Simulation summary

CuAu₂ [Cmmm, No. 65]; optB88-vdW; DOS near EF (about ±0.4 eV) 0.274 states/eV per atom
InSbO₄ [Cmcm, No. 63]; PET-OMat-S (machine-learned potential); bulk elastic modulus 58 GPa
Lu4FeCd3 [P4/mmm]; HSE06 hybrid DFT; formation energy -0.13 eV atom⁻¹
MoNb₂HfAs₄ [Pmm2, No. 25], on the lattice of TaNb2MoAs4; r2SCAN meta-GGA (remark: doubtful: the average over energy may be far from the value at the Fermi level itself, and can even change the other way); DOS near EF (about ±0.2 eV) 0.245 states/eV per atom
GaAlTa₄ [Cmmm, No. 65]; PET-OMat-S (machine-learned potential) (remark: without LO-TO splitting); highest Γ-point phonon frequency 312 cm-1
Al₅YAs₅Se [P1, No. 1]; PET-OMat-S (machine-learned potential); formation energy -0.45 eV atom⁻¹
Zn₄Ru₂Lu₃ [C2/m, No. 12]; PET-OMat-S (machine-learned potential); bulk elastic modulus 79 GPa
InLi₆Ba₂ [P-3m1, No. 164], -3% uniaxial strain along [0001]; HISS (remark: doubtful: the k-mesh, or the interpolation on it, may be too coarse); DOS near EF (about ±0.2 eV) 0.527 states/eV per atom; ΔE vs. the undeformed cell 0.736 meV per atom; tension-positive uniaxial stress -0.094 GPa
Ag₂SiS₃ [P2₁/c, No. 14], +3% uniaxial strain along [010]; GW (G0W0 from r2SCAN); calculated band gap 2.48 eV
L12 Fe3Ga [Pm-3m]; optB88-vdW+SOC; net magnetization 1.72 μ_B/atom
ε-Fe₃Ge, -1.2% biaxial strain in the (0001) plane; DFT (PBEsol); unit-cell edge length a 4.997 angstrom; lattice constant c 4.178 angstrom; density 8.827 g/cc; nearest-neighbor distance averaged over all atoms 2.456 angstrom; shortest bond length from Ge to its first coordination sphere 2.499 angstrom; d_max from Ge to its first coordination shell 2.558 angstrom [expt.: unstrained Fe3Ge (P63/mmc): a = 5.175, c = 4.226 Å]
FeTa₂Si₂ [P4/mbm, No. 127], at 6 GPa; r2SCAN meta-GGA; relative volume change -2.443 %
KV2Br6 [P-31m], no spin; vdW-DF-cx; DOS near EF (about ±0.4 eV) 1.215 states/eV per atom; total energy referenced to the ferromagnetically initialised calculation 974.0 meV per V atom
Cs3H2F [Cmcm]; HSE06 hybrid DFT; calculated minimum direct energy gap 3.673 eV; optical transition energy (median) 11.27 eV
Nb3Hf3GeSi2 [P-62m]; PET-OMat-S (machine-learned potential); formation energy -0.51 eV atom⁻¹
fcc Ar; DFT-LDA (remark: doubtful); hole effective mass mh* harmonically averaged over directions 1.820 m_e